DFT results

compound	space group	system	theory	remark	calculated E<sub>g</sub> [eV]	experimental value
RhPd<sub>4</sub>Zn<sub>5</sub>	P4/mmm, tetragonal	-	WC	-	0.00	-
Ni<sub>5</sub>PbAs	P4/mmm, tetragonal	-	OFR2	-	0.00	-
SrTaF<sub>7</sub>	P2<sub>1</sub>/m, monoclinic	-	hybrid DFT (HSE06)	-	7.83	-
La<sub>2</sub>SnBr<sub>2</sub>	R-3m, rhombohedral	-	HSE06+D3	-	0.54	-
wurtzite HgS	P6<sub>3</sub>mc, hexagonal	-	HSE06+D3(BJ)	-	0.53	HgS (P3221): band gap 2.27 eV (roughly, an optical gap, at an unstated temperature)
SnSi<sub>2</sub>O<sub>6</sub>	C222, orthorhombic	-	rev-vdW-DF2	-	3.40	-
Rh<sub>3</sub>Ag<sub>2</sub>Cu<sub>2</sub>	I4mm, tetragonal	-	DFT (r2SCAN)	-	0.00	-
Pt<sub>5</sub>Zn	P4/mmm, tetragonal	-	DFT-PBEsol	-	0.00	-
Ti<sub>3</sub>Te<sub>4</sub>	P6<sub>3</sub>/m, hexagonal	in the Sb<sub>3</sub>Te<sub>4</sub> lattice	HSEsol	-	0.00	-
ReWCr<sub>10</sub>	P-1, triclinic	+3% (001) biaxial strain, out-of-plane dimension fixed	hybrid DFT (HSE06)	-	0.00	-
HfCuIn	P-62m	+1.5% biaxial strain in the (0001) plane	hybrid DFT (HSE06)	-	0.00	-
CBr<sub>3</sub>F	Pnma, orthorhombic	pressurized to 4.5 GPa	HSE06+D3(BJ)	-	4.64	-
Ti<sub>2</sub>VSnSe<sub>8</sub>	P3m1, trigonal	in the W<sub>2</sub>VSnSe<sub>8</sub> lattice	PBEsol+DMFT	-	0.00	-
Sb2S3	R-3c	-	GLLB-SC	-	2.34	Sb2S3 (Pnma): band gap 1.7 eV (0 K)
monoclinic La<sub>2</sub>Ti<sub>2</sub>O<sub>7</sub>	-	-	DD-RSH-CAM+SOC	-	5.67	band gap 3.8 eV (monoclinic perovskite)
Cs<sub>3</sub>SbO<sub>4</sub>	Imm2, orthorhombic	in the Cs<sub>3</sub>BiO<sub>4</sub> lattice	hybrid DFT (HSE06)	-	4.26	-
SrCuInS<sub>3</sub>	Cmcm, orthorhombic	-	DFT-PBEsol	-	0.58	-
Y<sub>2</sub>Sb	P4/nmm, tetragonal	-	hybrid DFT (HSE06)	-	0.00	-
CuIn<sub>6</sub>Sb<sub>2</sub>	P-62m, hexagonal	P-62m-type order, 42% pairs of dissimilar atoms	BEEF-vdW	-	0.00	-
Zr<sub>4</sub>N<sub>4</sub>BrClI<sub>2</sub>	Fmm2, orthorhombic	-	HSE06+D3	-	2.30	-
ZrTaNi<sub>2</sub>Ge<sub>4</sub>	P4mm, tetragonal	-	BEEF-vdW	-	0.00	-
Na<sub>2</sub>IrF<sub>6</sub>	P-31m, trigonal	pressurized to 10 GPa	hybrid DFT (HSE06)	doubtful	1.99	-
WSe<sub>2</sub>	P-6m2, hexagonal	pressurized to 4 GPa	DFT (LDA)	-	1.03	WSe2 (P-6m2): optical gap 1.74 eV (film, 1 layer, 12 K, micro-photoluminescence)
SiF4	C2/c	+2% biaxial strain in the (001) plane	DD-r²SCANH	-	15.52	-